DFT results

Crystal & Space group & System & measured & Functional & Remark & Result \\
\hline
Cu3Au-type MnPt$_3$ & - & Pd-for-Pt substitution (Pd$_{Pt}$), sublattice concentration 1/24 & - & r²SCAN-L & doubtful: it includes the strain energy of another functional's geometry & substitution energy 0.16 eV \\
YScN$_2$(001) surface & No. 141 & 9.3 Å thick layer & - & rev-vdW-DF2 & - & electron affinity 3.34 eV \\
InGa3N4 & I-42m & (100) surface, 6.9 Å film & - & HSE06 & - & electron affinity 4.55 eV \\
Ba2SrIn & P1 & Ca substituting for Ba (11-fold site), 1 in 16 & - & r2SCAN & - & substitution energy -0.01 eV \\
Sn5S8Se2 & P-3m1 & neutral Se-on-S antisite (site 1 of 4), 45-atom cell & undoped SnS1.6Se0.4 (alloy, P-3m1): band gap = 1.9 eV (300 K, piezoreflectance) & RS-DDH & - & calculated widest gap near the Fermi level 1.618 eV; calculated gap between filled and empty levels 1.618 eV \\
zinc selenite (ZnSeO$_3$) & No. 62 & Bi-for-Zn substitution (Bi$_{Zn}$), sublattice concentration 1/8 & - & BLYP & - & net spin moment of the cell 1 μB; largest spin moment on one atom 0.362 μB \\
zinc(II) selenide (ZnSe) & No. 160 & (11-20) surface, 8.0 Å thick layer & ZnSe (F-43m): surface energy = 0.6 J/m² ((110) face, fracture energy, fracture experiments) & r2SCAN & - & surface energy 0.39 J/m² \\
CuGeP$_2$(110) surface & No. 122 & 5.6 Å thick layer & - & r2SCAN & - & density of states within about 0.2 eV of the Fermi level 0.638 states/eV per atom \\
Mo$_3$S$_5$Te & - & neutral vacancy on the Mo sublattice (V$_{Mo}$) (next to 6 S) in a sheet, simulation box of 27 atoms & - & HSE06 & doubtful: the moment doesn't fit the electron count, so bands are partly filled on this k-mesh & calculated widest gap near the Fermi level 0.265 eV; calculated gap between filled and empty levels 0.000 eV; net spin moment of the cell 1.5 μB; largest spin moment on one atom 0.294 μB \\
HfZr2S2Te3Se & Cm & - & - & r²SCAN+D3(BJ) & - & density 5.896 g/cm³; mean distance to the nearest neighbour 2.676 Å; lattice constant a 14.48 Å; lattice constant b 3.813 Å; lattice constant c 9.557 Å; β of the conventional cell 108.7 ° \\
Cd$_5$SSe$_3$Te(11-20) surface & No. 160 & 6.5 Å thick layer & - & HSE06 & - & calculated band gap 2.30 eV \\
Pt$_4$Ni$_4$Ge$_5$Si$_3$ & No. 8 & neutral vacancy on the Ge sublattice (V$_{Ge}$) (site 3 of 4), simulation box of 32 atoms & - & HISS & - & density of states within about 0.4 eV of the Fermi level 0.217 states/eV per atom \\
B2 VRu & No. 221 & Li-for-vanadium substitution (Li$_{V}$), sublattice concentration 1/16 & - & r²SCAN-L & - & density of states within about 0.4 eV of the Fermi level 1.290 states/eV per atom \\
zinc diarsenide (ZnAs$_2$) & No. 98 & neutral vacancy on the Zn sublattice (V$_{Zn}$), supercell size: 24 atoms, chemical potential limit: As-rich & - & r2SCAN & - & formation energy 1.74 eV \\
Sc$_4$Co(101) surface & No. 87 & 5.9 Å thick layer & - & r2SCAN & - & work function 3.24 eV \\
SnBiSe3 & P21/m & (010) surface, 4.0 Å film & - & r²SCAN+D3(BJ)+SOC & - & ionization energy 4.76 eV \\
AuCr$_4$GaS$_8$ & No. 216 & Zn-for-Au substitution (Zn$_{Au}$), sublattice concentration 1/4 & - & PBEsol & not the ground state & substitution energy -1.45 eV \\
InSn$_3$Bi(001) surface & No. 11 & 8.7 Å thick layer & - & HSE06 & - & calculated band gap 0.00 eV \\
BaLa$_2$SnO$_6$ & No. 14 & Pb-for-Sn substitution (Pb$_{Sn}$), sublattice concentration 1/4 & - & r2SCAN & - & substitution energy 2.67 eV \\
Te2As2Se & R-3m & sheet, 2 layers & - & PBEsol+D3(BJ) & - & cleavage energy 0.81 J/m² \\
Sb$_2$STe$_2$ & No. 6 & two-dimensional crystal, layer number N = 1 & - & r²SCAN+D3(BJ) & - & formation energy -0.12 eV per atom \\
Pb$_3$SnS$_4$ & No. 6 & Bi-for-Sn substitution (Bi$_{Sn}$), sublattice concentration 1/4 & - & rVV10 & - & lattice constant a 6.015 Å; lattice constant b 4.239 Å; lattice constant c 8.498 Å; mean distance from the doped site to its 6 nearest neighbours 2.942 Å; change in volume per atom 0.017 % \\
CoAuCu4Sn6 & C2/m & (100) surface, 18.7 Å film & - & r2SCAN & - & work function 4.59 eV \\
In2PSb & I-42d & - & - & PBEsol & - & formation energy -0.12 eV per atom \\
Ni3Sn-type Ni$_3$In & - & vanadium-for-Ni substitution, sublattice concentration 1/18 & - & HSE06 & doubtful: the cell isn't fully relaxed & density of states within about 0.4 eV of the Fermi level 0.258 states/eV per atom; spin polarisation near the Fermi level 8.53 %; net spin moment of the cell 15.04 μB; largest spin moment on one atom 2.011 μB \\
FrKCl2 & R-3m & - & - & r2SCAN & - & electron effective mass 0.41 electron masses \\
Zr$_3$HfTi$_2$GeSi$_2$ & No. 38 & - & - & HSE06 & doubtful: it includes the strain energy of another functional's geometry & formation energy -0.82 eV per atom \\
MgAg$_2$Cu & No. 119 & neutral H interstitial defect (H$_{i}$), relative to the pure elements, supercell of 36 atoms & - & r2SCAN & - & formation energy 0.54 eV \\
CrRh5 & Cmmm & (010) surface, 5.6 Å film & - & r2SCAN & - & density of states within about 0.2 eV of the Fermi level 1.232 states/eV per atom; spin polarisation near the Fermi level 24.62 %; largest spin moment on one atom 2.437 μB \\
K$_2$MoO$_3$S & No. 2 & P-for-S substitution (P$_{S}$), sublattice concentration 1/4 & - & r²SCAN+D3(BJ) & - & net spin moment of the cell 1 μB; largest spin moment on one atom 0.439 μB \\
IrNiCu$_2$(110) surface & No. 99 & 7.4 Å thick layer & - & r²SCAN+rVV10 & - & work function 5.04 eV \\
MoRhP & No. 62 & - & - & r²SCAN+rVV10 & - & density of states within about 0.4 eV of the Fermi level 0.427 states/eV per atom \\